First-principles data

orthorhombic iridium tungsten nitride (IrW₂₃N₄₈) [No. 21] by r2SCAN (remark: the magnetic order is undecided) => largest local moment 0.14 μB, saturation magnetisation μ_0M_s 0.01 T, spin polarization ratio at the Fermi energy (absolute value) 63 %, E(lowest non-FM order) − E(FM) 0.0 meV per magnetic atom
Sr3Ir2O7 [P2/c] by r2SCAN => largest local moment 0.35 μB, saturation magnetisation μ_0M_s 0.00 T, E(lowest non-FM order) − E(FM) -3 meV per magnetic atom; vs expt.: Sr3Ir2O7 (Ccce): ordered moment = 0.36 μB (for Ir)
tetragonal chromium beryllium tin antimonide (CrBe₇Sn₈Sb₁₆) [No. 82] by r2SCAN (remark: the magnetic order is undecided) => largest local moment 3.58 μB, saturation magnetisation μ_0M_s 0.05 T, spin polarization ratio at the Fermi energy (absolute value) 100 %, E(lowest non-FM order) − E(FM) 2 meV per magnetic atom
rhombohedral uranium hafnium nitride (UHf₄N₅) [No. 166] by r2SCAN (remark: the magnetic order is undecided) => largest local moment 1.60 μB, saturation magnetisation μ_0M_s 0.00 T, spin polarization ratio at the Fermi energy (absolute value) 0.00 %, E(lowest non-FM order) − E(FM) -4 meV per magnetic atom
HoCrO3 [Pnma] by r2SCANh (remark: 4f moments left out) => largest local moment 2.38 μB, saturation magnetisation μ_0M_s 0.00 T, E(lowest non-FM order) − E(FM) -28 meV per magnetic atom; vs expt.: ordered moment = 3.4 μB (for Ho, 4.2 K, ferromagnetic component only)
monoclinic chromium iron antimonide (CrFeSb₄) [No. 10] by r2SCAN => largest local moment 3.08 μB, saturation magnetisation μ_0M_s 0.00 T, spin polarization ratio at the Fermi energy (absolute value) 0.00 %, E(lowest non-FM order) − E(FM) -50 meV per magnetic atom
triclinic Li₄FeW₂SbO₁₂ [No. 1] by r2SCAN+U => largest local moment 3.94 μB, E(lowest non-FM order) − E(FM) -17 meV per magnetic atom
orthorhombic intermetallic GdIr [No. 63] by r2SCAN (remark: the magnetic order is undecided) => largest local moment 7.06 μB, saturation magnetisation μ_0M_s 0.00 T, spin polarization ratio at the Fermi energy (absolute value) 0.00 %, E(lowest non-FM order) − E(FM) -3 meV per magnetic atom